Simulation summary

| Compound | Space group | System | Theory | Result | experiment |
|---|---|---|---|---|---|
| YScAlN3 | P3m1 | - | PET-OMat-S (machine-learned potential) | shear modulus (Hill average) 105.8 GPa; Young's modulus (Hill average) 266.6 GPa; elastic constant C11 342.8 GPa; elastic constant C12 127.4 GPa; elastic constant C13 82.52 GPa; elastic constant C33 400.1 GPa | - |
| intermetallic Fe₂Co₃Pd₃ | P4mm | - | PET-OMat-S (machine-learned potential) | shear modulus (Hill average) 71.26 GPa; Young's modulus (Hill average) 181.5 GPa; elastic constant C11 186.6 GPa; elastic constant C12 99.43 GPa; elastic constant C13 109.4 GPa; elastic constant C33 192.8 GPa | - |
| germanium carbide | R3̄m | fixed SiC cell | PBE | shear modulus (Hill average) 142.6 GPa; Young's modulus (Hill average) 360.9 GPa; elastic constant C11 510.1 GPa; elastic constant C12 154.2 GPa; elastic constant C13 100.5 GPa; elastic constant C33 579.9 GPa | - |
| IrCo7 | P-6m2 | - | PET-OMat-S (machine-learned potential) | shear modulus (Hill average) 101.7 GPa; Young's modulus (Hill average) 257.4 GPa; elastic constant C11 343.8 GPa; elastic constant C12 127.6 GPa; elastic constant C13 92.83 GPa; elastic constant C33 338.3 GPa | - |
| HfNbCN | P3m1 | - | PET-OMAD-S (machine-learned potential) | shear modulus (Hill average) 118.6 GPa; Young's modulus (Hill average) 307.6 GPa; elastic constant C11 432.5 GPa; elastic constant C12 147.8 GPa; elastic constant C13 125.8 GPa; elastic constant C33 624.1 GPa | - |
| nickel monoaluminide | P4/mmm | fixed TiAl cell | EAM (force field) | shear modulus (Hill average) 8.71 GPa; Young's modulus (Hill average) 24.56 GPa; elastic constant C11 68.02 GPa; elastic constant C12 42.13 GPa; elastic constant C13 36.77 GPa; elastic constant C33 48.13 GPa | unstrained NiAl (Pm-3m): shear modulus = 71.5 GPa (polycrystal, 295 K); unstrained NiAl (Pm-3m): Young's modulus = 188 GPa (polycrystal, 298 K) |
| rhombohedral antimony selenide | R3̄m | - | PBE+D3 | shear modulus (Hill average) 22.42 GPa; Young's modulus (Hill average) 54.71 GPa; elastic constant C11 90.17 GPa; elastic constant C12 22.89 GPa; elastic constant C13 18.27 GPa; elastic constant C33 31.95 GPa | - |
| ordered Ta₀.₅Nb₀.₅Mo | Cmm2 | - | MACE-MPA-0 (machine-learned potential) | shear modulus (Hill average) 80.63 GPa; Young's modulus (Hill average) 219.2 GPa; Poisson's ratio (Hill average) 0.360; longitudinal speed of sound in a polycrystal 5.677 km/s; transverse speed of sound in a polycrystal 2.659 km/s; elastic Debye temperature 346.9 K | - |